Calculated properties

According to LDA, RhPd2 (No. 164) has a density of states within about 0.2 eV of the Fermi level of 2.017 states/eV per atom and a mean Fermi velocity of 2.832 10⁵ m/s. According to HSE06@PBE, the BeZnO2(110) surface (No. 122) (6.1 Å thin film) has a calculated smallest direct gap of 4.666 eV. According to PET-OMat-S (machine-learned potential), Au2Cu3 (No. 12) (remark: without LO-TO splitting) has a highest zone-center phonon frequency of 201 cm-1. At the HSE03 level, a neutral native O interstitial (O_i) in AlNbO4 (No. 119) (30-atom simulation cell) shows a calculated widest gap near the Fermi level of 2.761 eV and a calculated gap between filled and empty levels of 2.761 eV. At the PBE level, CaPbB4C4 (No. 97) shows a hole mass (harmonic mean over directions) of 0.434 m_e, a shear modulus (Hill average) of 72.57 GPa, a Young's modulus (Hill average) of 183.2 GPa, a highest zone-centre vibration of the computed cell of 1275 cm⁻¹, a Poisson's ratio (Hill average) of 0.262 and a longitudinal speed of sound in a polycrystal of 6.849 km/s. At the PBE level, the (100) surface of orthorhombic ZnGeN2 (Pna21) (10.9 Å film) shows an electron affinity of 4.37 eV. At the HSE06@PBE level, BNbO4 (No. 141) shows a calculated smallest direct gap of 5.003 eV. At the PBEsol level, the PdSeS(001) surface (No. 14) (8.7 Å thin film) shows a surface energy of 0.60 J/m2. At the PBE+D3(BJ) level, PtTe2 (C2/m) shows a volume of 24.1 Å³/atom. When PtTe2 (P-3m1) is measured, the volume is 24.43 Å³/atom (diffraction). According to r2SCAN+rVV10, the CoPtSi4(11-20) surface (No. 166) (5.8 Å thin film) has a work function of 5.00 eV. At the PBE level, NbSe4 (P4/mcc) shows a density of states within about 0.4 eV of the Fermi level of 0.273 states/eV per atom. At the r2SCAN level, an ultrathin sheet of rhombohedral Bi2Se3 (layer count 1) shows an electron affinity of 4.93 eV. At the HSE06 level, a neutral Se vacancy in a sheet of Ga2SeS (32-atom cell) (remark: doubtful) shows an ionization energy of 6.08 eV. According to HSE06@PBE, the SnF2(111) surface (No. 225) (10.0 Å thin film) has a calculated smallest direct gap of 4.315 eV. According to PBE+D2, InAl6 (No. 12) has a density of states within about 0.2 eV of the Fermi level of 0.396 states/eV per atom. At the PBEsol level, NiFePdCo (P31m) shows a net magnetic moment of 1.38 μB/atom. In the lab, Fe0.25Co0.25Ni0.25Pd0.25 (alloy, Fm-3m) shows a saturation moment per atom of 1.478 μB (magnetization isotherm at 50 K). According to MACE-MPA-0 (machine-learned potential), HfSnSi2O8 (No. 8) has a formation energy of -2.65 eV/atom. At the MACE-MPA-0+D3(BJ) (machine-learned potential) level, HfTiAs2Br2 (No. 6) shows a shear modulus (Hill average) of 18.34 GPa, a Young's modulus (Hill average) of 45.87 GPa and a Poisson's ratio (Hill average) of 0.250. At the HSE06+D3(BJ)-ATM level, the TiVO4(010) surface (No. 31) (11.1 Å thin film) shows a net magnetic moment of 0.13 μB/atom. According to HSE06@PBE, a neutral missing Se atom (v_Se) (site 1 of 3) in Zn2SeTe (No. 156) (36-atom simulation cell) has a calculated widest gap near the Fermi level of 1.616 eV and a calculated gap between filled and empty levels of 1.616 eV. Experimentally, undoped ZnSe0.5Te0.5 (alloy, F-43m) has a band gap of 2.12 eV. At the r2SCAN level, the NaTl-type LiZn(111) surface (No. 227) (10.5 Å thin film) (remark: doubtful) shows a density of states within about 0.2 eV of the Fermi level of 0.315 states/eV per atom. At the PBEsol level, the Co(111) surface (No. 225) (8.0 Å thin film) shows a mean distance to the nearest neighbour of 2.389 Å, a distance between the film's outermost nuclei of 5.906 Å and a shortest distance between two atoms of 2.389 Å. According to PBE, ScAl2InN4 (No. 65) has a calculated band gap of 1.81 eV. According to PBE, a Se substitutional on P (Se_P) in Sc2PBr3 (No. 123) (on 1 of 4 sublattice sites) has a density of states within about 0.4 eV of the Fermi level of 0.277 states/eV per atom.